1. tetragonal Ca₂ScPd₃As₄ (P4̄m2), Zr dopant on a Sc site, substituted fraction x = 1/4: r²SCAN lattice parameter a 4.279 Å, c 10.92 Å, average distance from the dopant site to its 8 nearest neighbors 2.844 Å, ΔV_atom/V_atom 0.253 %
2. orthorhombic La₂Ni₃PtSi₂Ge₂ (I2₁2₁2₁): SevenNet-0 (machine-learned potential) isotropic aggregate VS 1.968 km/s, Debye temperature from elastic constants 255.5 K
3. LaPtAs (P-6m2), (11-20) surface, 10.8 Å film: GGA-PBEsol surface energy per unit area 1.29 J/m^2
4. rhombohedral CaNi₄O₈ (R3̄m), Se dopant on an O site (site 1 of 2), substituted fraction x = 1/16: GGA-PBEsol (remark: doubtful: the moment doesn't fit the electron count, so bands are partly filled on this k-mesh) density of electronic states g(E) within roughly 0.4 eV on either side of the Fermi level 0.502 states/eV per atom, electron spin polarization in an energy window around EF 32.39 %, total magnetic moment per cell 3.147 Bohr magnetons, max. atomic spin moment ms 1.308 Bohr magnetons
5. scheelite-type YVO₄(101) slab (I4₁/a), t_film = 13.7 Å: HSE ionization energy 6.93 eV
6. FeAuSb4 (P21/c), (010) surface, 6.4 Å film: GGA-PBEsol surface energy per unit area 0.69 J/m^2
7. monoclinic Sn₂BiSbSeS₄ (Cm): PET-OMAD-S+D3(BJ) (machine-learned potential) V/N 24.4 Å3/atom
8. Mg2Ir3Zn6, (100) film, about 9 Å thick (on the ordered crystal's own axes), with In for the outermost Mg: r²SCAN vacuum work function 4.27 eV
9. hexagonal HCoOCl (P6₃mc), Fe dopant on a Co site, Fe doping level: 25%: PBEsol+SOC theoretical HOMO-LUMO gap 0.000 eV
10. monoclinic Ag₂Ga₂Se₃Te (C2), Sb dopant on a Se site (site 1 of 2), substituted fraction x = 1/12: r²SCAN (remark: doubtful) total magnetic moment per cell 0.215 Bohr magnetons, max. atomic spin moment ms 0.050 Bohr magnetons
11. hexagonal Mg₃PdAl₃Ge₂ (P6̄2m): GGA-PBEsol stiffness matrix element C33 128.1 GPa, stiffness matrix element C44 41.64 GPa, VRH Poisson's ratio 0.277, longitudinal sound velocity vl (polycrystalline) 5.670 km/s, isotropic aggregate VS 3.148 km/s, Debye temperature from elastic constants 402.2 K
12. rhombohedral ZrSe₂ (R3̄m), 2D sheet, thickness 1 layer: vdW-DF-cx E_vac − E_CBM 5.14 eV [observed: ZrSe2 (P-3m1): electron affinity 5.02 eV ((001) face, photoemission threshold minus known band gap)]
13. rhombohedral HfPd₄Al₃(112̄0) slab (R3̄m), t_film = 11.0 Å: PET-OMAD-S (machine-learned potential) surface energy per unit area 1.36 J/m^2
14. trigonal Ba₅Co₅O₁₄ (P3̄m1), S dopant on an O site (site 1 of 3), substituted fraction x = 1/14: LDA+U total magnetic moment per cell 11 Bohr magnetons, max. atomic spin moment ms 2.958 Bohr magnetons
15. tetragonal CdSn₄Te₅ (I4/mmm): HSE03 density of electronic states g(E) within roughly 0.4 eV on either side of the Fermi level 0.087 states/eV per atom
16. monoclinic Cd₄Zn₂S₅Te (Cm): GGA-PBEsol (remark: doubtful: it relaxed to a cell whose proportions differ from the given one's by over 8%) theoretical largest energy gap near the Fermi level 0.275 eV, theoretical HOMO-LUMO gap 0.275 eV
17. cubic WO₃, Re dopant on a W site, Re doping level: 11.1%: PBE0 (remark: doubtful) total magnetic moment per cell 0.250 Bohr magnetons, max. atomic spin moment ms 0.074 Bohr magnetons
18. tetragonal Ba₂LaRuS₅O (I4mm): r²SCAN (remark: not the ground state; doubtful: the cell and its end members may not have kept one structure) Ba₂LaRuO₆–Ba₂LaRuS₆ mixing energy (Fm3̄m endmembers as reference) 8.010 meV atom⁻¹
19. tetragonal HfTiZnGa (I4̄m2), neutral Hf vacancy, 32-atom supercell, referenced to the pure elements: MACE-MPA-0 (machine-learned potential) formation energy 1.85 eV
20. rhombohedral HfSn₂Se₆ (R3̄), Sb dopant on a Se site, substituted fraction x = 1/24: r2SCAN+D3(BJ) substitutional energy 1.66 eV
21. monoclinic Pt₂PdGe (C2/m): PET-OMAD-S (machine-learned potential) V/N 14.9 Å3/atom
22. orthorhombic HfNb₂P (Cmcm), Mo dopant on a Hf site, substituted fraction x = 1/6: vdW-DF2 density of electronic states g(E) within roughly 0.4 eV on either side of the Fermi level 0.526 states/eV per atom
23. ZrSSe (Pmn21), sheet, 1 layer: rVV10 theoretical lowest direct band-gap energy E_dir 0.818 eV
24. cubic Cs₂MnCl₆(110) slab (Fm3̄m), t_film = 10.7 Å: HSE ionization energy 7.68 eV